Calculated properties

compound  space group  system  experiment  method  remark  result
CuBiOTe  P4/nmm  uniaxial [001] strain of +3%  -  DFT (PBE)  -  V/N 20.4 Å³/atom
In3GaS6  R3  (0001) biaxial strain, ε = -1.5%  -  PBEsol+D3(BJ)  -  calculated smallest valence-to-conduction band gap at the same k-point 0.560 eV
GeSi3C4  P3m1  (0001) biaxial strain, ε = -1%  -  DFT (PBEsol)  without LO-TO splitting  top zone-centre optical mode 908 cm-1
wolframite-type ZnWO4  -  -  -  DFT (PBE)  doubtful  hole effective mass (harmonic mean over directions) 1.748 mₑ
ZrSSe  -  two-dimensional (2D) nanosheet, biaxial in-plane strain ε = +2%  -  DFT (PBEsol)  doubtful  valence band maximum below the vacuum level 5.89 eV
Al4TeSe2S  P3m1  -  -  PET-MAD-S 1.6+D3(BJ) (machine-learned potential)  -  second-order elastic constant C44 7.55 GPa
A15 Mo3Ge  Pm-3n  -  -  DFT (PBEsol)  -  V/N 14.8 Å³/atom
PbO  -  two-dimensional (2D) nanosheet, +0.5% uniaxial strain along the shortest lattice vector  -  PBE0@PBE  -  EA 1.61 eV
Ba3PbHf2O9  P4/mmm  -  -  MACE-MPA-0 (machine-learned potential)  without LO-TO splitting  top zone-centre optical mode 707 cm-1
MnSnCl6  R3  -  -  rev-vdW-DF2  doubtful  hole effective mass (harmonic mean over directions) 6.401 mₑ
rock-salt MgS  Fm-3m  -1% biaxial strain in the (001) plane  -  GLLB-SC  -  hole effective mass (harmonic mean over directions) 0.574 mₑ
ZrGeO4  I-4m2  -  -  PBEsol+U  -  second-order elastic constant C33 242.5 GPa; second-order elastic constant C44 32.54 GPa; Poisson's ratio from the Hill-averaged bulk and shear moduli 0.368; longitudinal acoustic velocity (polycrystalline average) 6.910 km s⁻¹; transverse elastic wave velocity in the polycrystal 3.155 km s⁻¹; Debye temperature Θ_D from the average sound velocity 453.7 K
theta-Al2O3  -  uniaxial [010] strain of -0.8%  unstrained Al2O3 (θ, C2/m): band gap 7.4 eV  HSE06@PBE  -  calculated energy gap 6.75 eV
InGa3Te2Se2  P3m1  (0001) biaxial strain, ε = -0.8%  -  HSE06@PBE  -  calculated smallest valence-to-conduction band gap at the same k-point 1.050 eV
Ge7SSe3Te3  Cm  -  -  DFT (r2SCAN)  -  mean distance d_avg of the 6 nearest atoms from the Ge site 2.955 Å
GeS  -  two-dimensional (2D) nanosheet, constrained to the GeSe lattice  -  DFT (PBE)  -  EA 3.53 eV
HgS  P6_3mc  (10-10) biaxial strain, ε = -1%  unstrained HgS (F-43m): volume 25.05 Å³/atom (diffraction)  DFT (PBEsol)  -  V/N 25.3 Å³/atom
MoSe2  -  two-dimensional (2D) nanosheet, constrained to the MoS2 lattice  -  rSCAN  -  valence band maximum below the vacuum level 5.43 eV
Ge3N4  Fd-3m  constrained to the Si3N4 lattice  -  GLLB-SC  -  electron band mass 0.38 mₑ
CsSb2Se6  Fd-3m  -  -  SevenNet-0 (machine-learned potential)  without LO-TO splitting  top zone-centre optical mode 162 cm-1
TaW3S8  Pmm2  (010) biaxial strain, ε = -2%  -  GFN1-xTB (tight binding)  -  calculated energy gap 0.00 eV
NbMoTe4  P-6m2  -  -  DFT (LDA)  doubtful: it includes the strain energy of another functional's geometry  ΔH_f -0.37 eV atom⁻¹
HfTiO4  Pmmm  uniaxial [100] strain of -3.6%  unstrained HfTiO4 (Pbcn): density 7.21 g/cm³  DFT (r2SCAN)  -  cell length a 2.987 Å; b-axis lattice constant 6.726 Å; unit cell dimension c 6.764 Å; volumetric mass density 7.097 g/cm³; avg. NN distance r_NN 1.987 Å; distance from titanium to the closest atom in its first coordination shell 1.956 Å
PbAl2HfO6  P4/mmm  -  -  DFT (PBE)  -  second-order elastic constant C33 311.9 GPa; second-order elastic constant C44 130.1 GPa; Poisson's ratio from the Hill-averaged bulk and shear moduli 0.245; longitudinal acoustic velocity (polycrystalline average) 6.394 km s⁻¹; transverse elastic wave velocity in the polycrystal 3.716 km s⁻¹; Debye temperature Θ_D from the average sound velocity 561.8 K
HfZr2Ti2N5  R-3m  -  -  PET-OMAD-S (machine-learned potential)  -  V/N 10.7 Å³/atom
NbOBr3  C2/m  -  NbOBr3 (phase not stated): formation enthalpy -178.6 kcal/mol, or -1.549 eV/atom (298 K)  rVV10  -  ΔH_f -1.67 eV atom⁻¹
W3MoS4Te4  Pm  +3% uniaxial strain along [010]  -  DFT (PBEsol)  -  DOS near E_F (about ±0.4 eV) 0.319 states/eV per atom
Ta3WMo2  Amm2  uniaxial [010] strain of -1.5%  -  DFT (r2SCAN)  -  calculated energy gap 0.00 eV
Co2NiSi6  P-3m1  -  -  DFT (r2SCAN)  -  DOS near E_F (about ±0.2 eV) 0.209 states/eV per atom
NaIn3  Pm-3m  constrained to the NaPb3 lattice  -  WC+SOC  doubtful: the k-mesh, or the interpolation on it, may be too coarse  DOS near E_F (about ±0.2 eV) 0.537 states/eV per atom
TaMo2  I4/mmm  -  -  AM05  -  DOS near E_F (about ±0.2 eV) 0.429 states/eV per atom; Fermi-surface average of v_F 7.728 10⁵ m/s
ε-Cu3Sn  Pmmn  (001) biaxial strain, ε = +3.6%  -  PBE+D3(BJ)  -  DOS near E_F (about ±0.2 eV) 0.252 states/eV per atom